Experimentally, Ca2V2O7 (P-1) has a = 6.667, b = 6.92, c = 7.016 Å (X-ray diffraction, on the paper's own axes).
Task: estimate the PBE+U result for triclinic calcium pyrovanadate (space group P-1).
Answer: lattice parameter a 6.762 Å, lattice parameter b 7.087 Å and lattice parameter c 7.151 Å

Experimentally, Ag (Fm-3m) has a bulk modulus of 103.6 GPa (single crystal, from (C11+2C12)/3, ultrasonic).
Q: What does PET-OMat-S (machine-learned potential) give for fcc elemental silver?
A: The bulk modulus B0 is 87 GPa.